Compound; Symmetry; System; Functional; Result; experiment
C36 Laves phase Co₂Nb; -; at 10 GPa; r2SCAN; "a-axis length 4.662 Å; c 15.21 Å; volumetric mass density 9.781 g/cm³; ⟨d_NN⟩ 2.456 Å; shortest center-to-vertex distance in the Co coordination polyhedron 2.309 Å; longest Co bond length in the first coordination shell 2.352 Å"; Co2Nb (C36, P63/mmc) at ambient pressure: a = 4.74, c = 15.46 Å
GeSi₃C₃Sn; P3m1, #156; -; PBE; "a-axis length 3.379 Å; c 11.58 Å; volumetric mass density 4.521 g/cm³; ⟨d_NN⟩ 2.001 Å; shortest center-to-vertex distance in the Sn coordination polyhedron 2.124 Å; longest Sn bond length in the first coordination shell 2.245 Å"; -
PbAs₂O₆; P3̄1m, #162; -; PBEsol; "a-axis length 4.909 Å; c 5.485 Å; volumetric mass density 6.572 g/cm³; ⟨d_NN⟩ 1.926 Å; shortest center-to-vertex distance in the O coordination polyhedron 1.849 Å; longest O bond length in the first coordination shell 1.849 Å"; a = 4.87, c = 5.49 Å (PbSb2O6 type), density 6.42 g/cm³ (288 K, specific gravity 15/15 C, crystalline salt)
VTaS₅; I4mm, #107; -; PBE; "a-axis length 6.329 Å; c 11.19 Å; volumetric mass density 2.907 g/cm³; ⟨d_NN⟩ 2.240 Å; shortest center-to-vertex distance in the Ta coordination polyhedron 2.265 Å; longest Ta bond length in the first coordination shell 2.359 Å"; -
WGeSi₂O₈; Pm, #6; -; PBE; "a-axis length 4.472 Å; unit-cell parameter b 2.749 Å; c 9.045 Å; volumetric mass density 6.581 g/cm³; ⟨d_NN⟩ 1.833 Å; lattice parameter β (conventional cell) 91.40 deg"; -
Al₂Ta₅C₃; R3̄m, #166; +2% biaxial strain in the (0001) plane; PBE; "a-axis length 3.162 Å; c 49.09 Å; volumetric mass density 11.66 g/cm³; ⟨d_NN⟩ 2.338 Å; shortest center-to-vertex distance in the Ta coordination polyhedron 2.197 Å; longest Ta bond length in the first coordination shell 2.243 Å"; -
bismuth tellurochloride; P6₃mc, #186; +2% biaxial strain in the (0001) plane; PBE+D3(BJ); "a-axis length 4.329 Å; c 12.15 Å; volumetric mass density 6.265 g/cm³; ⟨d_NN⟩ 3.002 Å; shortest center-to-vertex distance in the Bi coordination polyhedron 2.985 Å; longest Bi bond length in the first coordination shell 3.035 Å"; BiTeCl (hexagonal layered low-pressure phase, P63mc): a = 4.245, c = 12.399 Å (single crystal, single-crystal XRD)
Sn₂Au₃Ni₃; Pm, #6; -; PBEsol; "a-axis length 5.492 Å; unit-cell parameter b 4.228 Å; c 5.526 Å; volumetric mass density 13.53 g/cm³; ⟨d_NN⟩ 2.607 Å; lattice parameter β (conventional cell) 106.2 deg"; -
Cr₂Ti₂BaO₉; Pmmn, #59; -; PBE+U; "a-axis length 3.789 Å; unit-cell parameter b 14.54 Å; c 6.285 Å"; -
AlTi₂O₄; Fd3̄m, #227; at 9 GPa; PBEsol; "a-axis length 8.168 Å; volumetric mass density 4.552 g/cm³; ⟨d_NN⟩ 1.832 Å; shortest center-to-vertex distance in the Al coordination polyhedron 1.742 Å; longest Al bond length in the first coordination shell 1.742 Å; volume change -3.644 %"; -
Al₅ScN₆; C2/m, #12; -1% uniaxial strain along [010]; PBEsol; "a-axis length 5.071 Å; unit-cell parameter b 8.686 Å; c 5.067 Å; volumetric mass density 4.170 g/cm³; ⟨d_NN⟩ 2.003 Å; shortest center-to-vertex distance in the Sc coordination polyhedron 2.130 Å"; -
In₂AsSb; P4̄m2, #115; -; LDA; "a-axis length 4.427 Å; c 12.45 Å; volumetric mass density 5.802 g/cm³; ⟨d_NN⟩ 2.691 Å"; -
Al₂YLaO₆; R32, #155; +0.5% biaxial strain in the (0001) plane; PBE; "a-axis length 5.389 Å; c 12.97 Å; volumetric mass density 5.769 g/cm³; ⟨d_NN⟩ 2.009 Å; shortest center-to-vertex distance in the Y coordination polyhedron 2.297 Å; longest Y bond length in the first coordination shell 2.297 Å"; -
SnSi2Ge3; Imm2; -; PBEsol; "a-axis length 4.044 Å; unit-cell parameter b 12.12 Å; c 5.726 Å; volumetric mass density 4.649 g/cm³; ⟨d_NN⟩ 2.430 Å; shortest center-to-vertex distance in the Sn coordination polyhedron 2.595 Å"; -
NiNa₂O₂; Immm, #71; +1% uniaxial strain along [100]; PBEsol; "a-axis length 2.859 Å; unit-cell parameter b 4.561 Å; c 9.368 Å; volumetric mass density 3.715 g/cm³; ⟨d_NN⟩ 2.053 Å; shortest center-to-vertex distance in the Ni coordination polyhedron 1.880 Å"; -
PbAg₂GeO₄; P3̄m1, #164; at 2 GPa; LDA; "a-axis length 3.220 Å; c 12.70 Å; volumetric mass density 8.151 g/cm³; ⟨d_NN⟩ 2.061 Å; shortest center-to-vertex distance in the Ge coordination polyhedron 2.080 Å; longest Ge bond length in the first coordination shell 2.080 Å"; -